At the PET-OMat-S (machine-learned potential) level, Pt<sub>9</sub>Fe<sub>2</sub>Mn (P4/mmm, no. 123) shows an elastic stiffness constant C<sub>44</sub> of 103.0 GPa. At the MACE-MPA-0 (machine-learned potential) level, Al<sub>3</sub>Nb<sub>4</sub>C<sub>6</sub> (P6<sub>3</sub>/mmc, no. 194) shows an elastic stiffness constant C<sub>44</sub> of 143.8 GPa, a Voigt-Reuss-Hill Poisson ratio ν<sub>VRH</sub> of 0.286, an isotropic aggregate V<sub>P</sub> of 8.549 km/s, an isotropic aggregate V<sub>S</sub> of 4.678 km/s and a Debye temperature Θ<sub>D</sub> from the average sound velocity of 689.3 K. According to PET-OMat-S+D3(BJ) (machine-learned potential), Ga2PAs (R3m) has an elastic stiffness constant C<sub>44</sub> of 38.20 GPa, a Voigt-Reuss-Hill Poisson ratio ν<sub>VRH</sub> of 0.252, an empirical-model Hv of 6.595 GPa, an isotropic aggregate V<sub>P</sub> of 5.278 km/s, an isotropic aggregate V<sub>S</sub> of 3.038 km/s and a Debye temperature Θ<sub>D</sub> from the average sound velocity of 361.1 K. At the SevenNet-l3i5 (machine-learned potential) level, Mg<sub>2</sub>Ca<sub>3</sub> (P4/mbm, no. 127) (remark: doubtful: it relaxed to a cell whose proportions differ from the given one's by over 8%) shows an elastic stiffness constant C<sub>44</sub> of 14.72 GPa, a Voigt-Reuss-Hill Poisson ratio ν<sub>VRH</sub> of 0.327, an isotropic aggregate V<sub>P</sub> of 4.874 km/s, an isotropic aggregate V<sub>S</sub> of 2.471 km/s and a Debye temperature Θ<sub>D</sub> from the average sound velocity of 253.0 K. According to PET-OMat-S (machine-learned potential), Cd<sub>3</sub>S<sub>2</sub>Se (I-4m2, no. 119) has an elastic stiffness constant C<sub>44</sub> of 23.83 GPa, a Voigt-Reuss-Hill Poisson ratio ν<sub>VRH</sub> of 0.350, an isotropic aggregate V<sub>P</sub> of 3.861 km/s, an isotropic aggregate V<sub>S</sub> of 1.855 km/s and a Debye temperature Θ<sub>D</sub> from the average sound velocity of 206.1 K. At the PET-OMAD-S (machine-learned potential) level, Ta2ZrN3 (P-62m) shows an elastic stiffness constant C<sub>44</sub> of 182.8 GPa. According to SevenNet-l3i5 (machine-learned potential), PdCoGe<sub>2</sub>Si<sub>2</sub> (R-3m, no. 166) has an elastic stiffness constant C<sub>44</sub> of 15.44 GPa. According to DFT (LDA), osbornite (TiN) has an elastic stiffness constant C<sub>44</sub> of 176.5 GPa, a Voigt-Reuss-Hill Poisson ratio ν<sub>VRH</sub> of 0.230, an isotropic aggregate V<sub>P</sub> of 10.36 km/s, an isotropic aggregate V<sub>S</sub> of 6.137 km/s and a Debye temperature Θ<sub>D</sub> from the average sound velocity of 968.9 K. Experiment gives it a C44 of 163 GPa (cubic), a Poisson's ratio of 0.19 (cubic), a longitudinal speed of sound of 9.4 km/s (Brillouin scattering), a transverse speed of sound of 5.72 km/s (Brillouin scattering) and a Debye temperature of 636 K (B1, calorimetric, computed per mole of metal atoms, not per mole of all atoms, low-temperature specific heat). At the DFT-PBEsol level, B2 ZnY (Pm-3m, no. 221) shows an elastic stiffness constant C<sub>44</sub> of 46.73 GPa, a Voigt-Reuss-Hill Poisson ratio ν<sub>VRH</sub> of 0.277, an isotropic aggregate V<sub>P</sub> of 4.360 km/s, an isotropic aggregate V<sub>S</sub> of 2.421 km/s and a Debye temperature Θ<sub>D</sub> from the average sound velocity of 287.4 K. As measured, it has a C44 of 47.3 GPa (single crystal, single-crystal measurement) and a Debye temperature of 306.8 K (single crystal, from elastic constants, single-crystal elastic constants). According to Stillinger-Weber (force field), ordered Cd<sub>0.4</sub>Hg<sub>0.6</sub>S<sub>0.6</sub>Se<sub>0.4</sub> (R3m, no. 160) has an elastic stiffness constant C<sub>44</sub> of 24.80 GPa, a Voigt-Reuss-Hill Poisson ratio ν<sub>VRH</sub> of 0.299, an isotropic aggregate V<sub>P</sub> of 3.743 km/s, an isotropic aggregate V<sub>S</sub> of 2.003 km/s and a Debye temperature Θ<sub>D</sub> from the average sound velocity of 224.4 K. According to SevenNet-l3i5+D3(BJ) (machine-learned potential), ordered In<sub>0.75</sub>Al<sub>0.25</sub>P (P3m1, no. 156) has an elastic stiffness constant C<sub>44</sub> of 28.13 GPa. At the SevenNet-0 (machine-learned potential) level, Zn4SnSiO8 (I-4) shows an elastic stiffness constant C<sub>44</sub> of 41.27 GPa, a Voigt-Reuss-Hill Poisson ratio ν<sub>VRH</sub> of 0.372, an isotropic aggregate V<sub>P</sub> of 5.571 km/s, an isotropic aggregate V<sub>S</sub> of 2.514 km/s and a Debye temperature Θ<sub>D</sub> from the average sound velocity of 359.6 K. According to PET-OMat-S (machine-learned potential), GaInNAs (R3m, no. 160) has an elastic stiffness constant C<sub>44</sub> of 29.89 GPa. According to PET-OMat-S (machine-learned potential), Al<sub>2</sub>W<sub>3</sub>Zr<sub>3</sub>C<sub>4</sub> (P3m1, no. 156) has an elastic stiffness constant C<sub>44</sub> of 137.7 GPa. According to SevenNet-l3i5+D3(BJ) (machine-learned potential), La5ScO9 (R3) has an elastic stiffness constant C<sub>44</sub> of 48.91 GPa, a Voigt-Reuss-Hill Poisson ratio ν<sub>VRH</sub> of 0.350, an isotropic aggregate V<sub>P</sub> of 4.510 km/s, an isotropic aggregate V<sub>S</sub> of 2.164 km/s and a Debye temperature Θ<sub>D</sub> from the average sound velocity of 289.0 K. According to EAM (force field), NiFe<sub>5</sub> (P-3m1, no. 164) has an elastic stiffness constant C<sub>44</sub> of 32.57 GPa, a Voigt-Reuss-Hill Poisson ratio ν<sub>VRH</sub> of 0.367, an isotropic aggregate V<sub>P</sub> of 4.525 km/s, an isotropic aggregate V<sub>S</sub> of 2.073 km/s and a Debye temperature Θ<sub>D</sub> from the average sound velocity of 306.6 K. At the DFT (r2SCAN) level, InAgLi<sub>2</sub> (F-43m, no. 216) shows an elastic stiffness constant C<sub>44</sub> of 40.13 GPa and a Voigt-Reuss-Hill Poisson ratio ν<sub>VRH</sub> of 0.308. At the PET-OMat-S (machine-learned potential) level, Co<sub>3</sub>IrGeSi<sub>3</sub> (R3, no. 146) shows an elastic stiffness constant C<sub>44</sub> of 84.57 GPa, a Voigt-Reuss-Hill Poisson ratio ν<sub>VRH</sub> of 0.317, an isotropic aggregate V<sub>P</sub> of 5.867 km/s, an isotropic aggregate V<sub>S</sub> of 3.037 km/s and a Debye temperature Θ<sub>D</sub> from the average sound velocity of 442.0 K. According to SevenNet-0 (machine-learned potential), TiSr<sub>2</sub>N<sub>2</sub>Br<sub>2</sub> (I4/mmm, no. 139) (remark: doubtful: it relaxed to a cell whose proportions differ from the given one's by over 8%) has an elastic stiffness constant C<sub>44</sub> of 13.96 GPa, a Voigt-Reuss-Hill Poisson ratio ν<sub>VRH</sub> of 0.202, an isotropic aggregate V<sub>P</sub> of 3.478 km/s, an isotropic aggregate V<sub>S</sub> of 2.126 km/s and a Debye temperature Θ<sub>D</sub> from the average sound velocity of 253.4 K. At the PET-OMAD-S (machine-learned potential) level, In<sub>2</sub>NP (P-4m2, no. 115) shows an elastic stiffness constant C<sub>44</sub> of 41.39 GPa, a Voigt-Reuss-Hill Poisson ratio ν<sub>VRH</sub> of 0.310, an empirical-model Hv of 5.985 GPa, an isotropic aggregate V<sub>P</sub> of 5.029 km/s, an isotropic aggregate V<sub>S</sub> of 2.639 km/s and a Debye temperature Θ<sub>D</sub> from the average sound velocity of 323.6 K. According to DFT-PBEsol, rock-salt SnSb (Fm-3m) has an elastic stiffness constant C<sub>44</sub> of 16.53 GPa, a Voigt-Reuss-Hill Poisson ratio ν<sub>VRH</sub> of 0.294, an isotropic aggregate V<sub>P</sub> of 3.707 km/s, an isotropic aggregate V<sub>S</sub> of 2.002 km/s and a Debye temperature Θ<sub>D</sub> from the average sound velocity of 218.9 K. When SnSb (rhombohedral, incommensurately modulated superlattice, R-3m) is measured, the Debye temperature is 208 K (calorimetric, specific heat). At the MACE-MPA-0 (machine-learned potential) level, Ni<sub>3</sub>RuSi<sub>8</sub> (P4/mmm, no. 123) shows an elastic stiffness constant C<sub>44</sub> of 58.77 GPa. According to PET-OMAD-S (machine-learned potential), ZrSiC2 (P63mc) has an elastic stiffness constant C<sub>44</sub> of 23.71 GPa, a Voigt-Reuss-Hill Poisson ratio ν<sub>VRH</sub> of 0.352, an isotropic aggregate V<sub>P</sub> of 7.166 km/s, an isotropic aggregate V<sub>S</sub> of 3.422 km/s and a Debye temperature Θ<sub>D</sub> from the average sound velocity of 484.5 K. According to GFN1-xTB (tight binding), Ga<sub>2</sub>InAs<sub>3</sub> (P6<sub>3</sub>mc, no. 186) has an elastic stiffness constant C<sub>44</sub> of 18.42 GPa, a Voigt-Reuss-Hill Poisson ratio ν<sub>VRH</sub> of 0.319, an empirical-model Hv of 3.690 GPa, an isotropic aggregate V<sub>P</sub> of 4.127 km/s, an isotropic aggregate V<sub>S</sub> of 2.127 km/s and a Debye temperature Θ<sub>D</sub> from the average sound velocity of 244.0 K.